DFT results

Formula & Space group & System & Method & Remark & Result & experiment \\
\hline
Sn$_2$TiVC$_4$ & P3m1 & - & optB86b-vdW & doubtful: it includes the strain energy of another functional's geometry & formation energy per atom 0.5 eV/atom & - \\
TiWSi2C4 & P3m1 & - & PBEsol+DMFT & - & largest paramagnetic-state d-shell local moment at long times 0.081 μ_B; maximum equal-time d-shell moment 1.478 μ_B; quasi-particle mass in units of the bare band mass 1.038 & - \\
Ca$_2$BaP$_2$ & P$\bar{3}$m1 & +1.5% [11$\bar{2}$0] uniaxial strain & rev-vdW-DF2 & - & strain-induced change in total energy 1.170 meV atom⁻¹; uniaxial normal stress (compression negative) 0.810 GPa & - \\
Mg$_2$Cs$_2$Si$_2$O$_7$ & P$\bar{3}$1m & - & HSE & - & calculated band-gap energy 6.1 eV & - \\
Rb$_3$KCl$_4$F$_4$ & Amm2 & - & HSE & - & crystal density 2.832 g/cm³; mean nearest-neighbour (NN) spacing 2.421 Å; a-axis lattice constant 5.621 Å; unit-cell edge length b 5.620 Å; lattice parameter c 19.06 Å; average distance between Rb and its 5 nearest neighbours 2.816 Å & - \\
Y3HfCu2 & P4/mmm & - & HSE & - & calculated band-gap energy 0.0 eV & - \\
Sn$_3$Ca$_2$ & Immm & - & HSE & - & calculated band-gap energy 0.0 eV & - \\
AlYCl$_6$ & C2 & - & optB88-vdW & without LO-TO splitting & highest Γ-point phonon frequency 359 1/cm & - \\
Hf2CCd & R3m & - & MACE-MPA-0 (machine-learned potential) & - & softest optical mode frequency at q = 0 (negative if unstable) 63.44 1/cm & - \\
ZnAgAu$_2$ & Cmmm & - & SCAN+rVV10 & - & N(E) within ~0.2 eV of E$_F$ 0.279 states/eV per atom; average Fermi velocity 9.841 10⁵ m/s & - \\
CdCuAgSiSe$_4$ & I$\bar{4}$ & - & WC & - & direction-averaged hole mass m$_h$ (harmonic mean) 0.182 m_0 & - \\
half-Heusler NiZrGe & F$\bar{4}$3m & - & r²SCAN & - & volume per atom 17 Å^3/atom & - \\
Sc4RuIr3 & Im-3m & - & r²SCAN & - & N(E) within ~0.4 eV of E$_F$ 0.292 states/eV per atom; modulus of rigidity (Hill average) 86.07 GPa; polycrystalline Young's modulus (Hill) 221.8 GPa; Γ-point frequency of the computational cell's topmost phonon branch 292.3 1/cm; mixing energy relative to ScIr and ScRu in the Pm$\bar{3}$m structure -42.22 meV atom⁻¹; Hill-averaged Poisson ratio 0.288 & - \\
YTiInGa & F-43m & - & GGA-PBEsol & not the ground state & magnetization M 0.2 Bohr magnetons per atom & - \\
Co3Ni & Pm-3m & at 4.5 GPa & PET-OMat-S (machine-learned potential) & - & softest optical mode frequency at q = 0 (negative if unstable) 189.1 1/cm & - \\
Zr$_2$GeC & R3m & - & HSE & - & Debye temperature from elastic constants 493.0 K & - \\
LiCu3O2 & P2 & - & PBEsol+D3 & - & direction-averaged hole mass m$_h$ (harmonic mean) 0.600 m_0 & - \\
FeCuSe$_2$ & P$\bar{4}$m2 & - & r²SCAN+rVV10 & not the ground state; without LO-TO splitting & highest Γ-point phonon frequency 268 1/cm & - \\
Cu$_2$Al$_3$Mo & P4/mmm & - & HSE & - & calculated band-gap energy 0.0 eV & - \\
VMoTe$_4$ & P$\bar{6}$m2 & -1.5% [1$\bar{1}$00] uniaxial strain & optB88-vdW & - & largest local magnetic moment (spin contribution) 0.952 μ_B & - \\
ZrTl$_2$Cl$_4$IBr & Cm & +1.5% biaxial strain parallel to (001) & PET-OMat-S (machine-learned potential) & - & volume per atom 36 Å^3/atom & - \\
MgGe$_2$ & R$\bar{3}$m & - & HSEsol+SOC & - & volume per atom 20 Å^3/atom & - \\
InCdPSe & R3m & uniaxial strain ∥ [0001]: -4.5%, transverse dimensions constant & r²SCAN & - & mean nearest-neighbour (NN) spacing 2.529 Å; min. P–1NN distance 2.491 Å; longest P–neighbour distance in the first coordination sphere 2.530 Å & - \\
CdSn3Se4 & P4/mmm & +4.5% shear strain between [100] and [001] & PET-OMat-S (machine-learned potential) & - & strain-induced change in total energy 2.205 meV atom⁻¹; shear stress τ 0.581 GPa & - \\
SnGe$_5$ & Imm2 & - & HSEsol & doubtful & calculated band-gap energy 0.4 eV & - \\
wurtzite CdS & P6$_3$mc & +3% biaxial strain parallel to (0001) & LDA & - & volume per atom 25 Å^3/atom & unstrained CdS (P63mc): volume = 25.12 Å³/atom (diffraction) \\
Mg$_2$Si & Fm$\bar{3}$m & +3% biaxial strain parallel to (110) & r²SCAN0 & - & calculated minimum direct energy gap 2.951 eV & unstrained Mg2Si (Fm-3m): smallest direct gap = 2.17 eV \\
FePtIrTi & Pmmm & - & PET-OMat-S (machine-learned potential) & - & volume per atom 14 Å^3/atom & - \\
Cu$_2$SiS$_3$ & Cmc2$_1$ & - & GGA-PBEsol & - & softest optical mode frequency at q = 0 (negative if unstable) 67.48 1/cm; lattice thermal conductivity at 300 K, averaged over x, y and z 7.086 W/mK; directionally averaged lattice thermal conductivity at 300 K without isotope scattering 7.135 W/mK & thermal conductivity = 2.3 W/(m K) (high-temperature form, 300 K) \\
CaSrNCl & P$\bar{6}$m2 & - & GGA-PBEsol & - & transverse sound velocity v$_t$ of the polycrystalline aggregate 3.092 km s⁻¹; Debye temperature from elastic constants 374.2 K & - \\
ScGe & Cmcm & - & GGA-PBEsol & - & softest optical mode frequency at q = 0 (negative if unstable) 113.8 1/cm & - \\
SiO$_2$ & P2$_1$/c & +1.5% biaxial strain parallel to (100) & r²SCAN & without LO-TO splitting & highest Γ-point phonon frequency 1210 1/cm & unstrained SiO2 (rutile (stishovite), P42/mnm): highest zone-centre phonon = 967 cm⁻¹ (Raman scattering) \\